Calculated properties

B2 MnPd, (001) in-plane biaxial strain of +2.4% by DFT (PBEsol) (remark: not the ground state) -> atomic volume 15 Å^3/atom; vs expt.: unstrained MnPd (Pm-3m): volume 15.63 Å³/atom (diffraction)
SnGeS4 in Cmmm by hybrid DFT (HSE06) -> atomic volume 22 Å^3/atom